Simulation summary

AgCrSe2 in P6_3mc
functional: DFT-r2SCAN
remark: the magnetic order is undecided
total magnetic moment per atom: 0.75 μB per atom
observed: AgCrSe2 (hexagonal delafossite-type, polar R3m): saturation moment per atom = 0.7 μB (single crystal, in a saturating field, pulsed-field magnetization)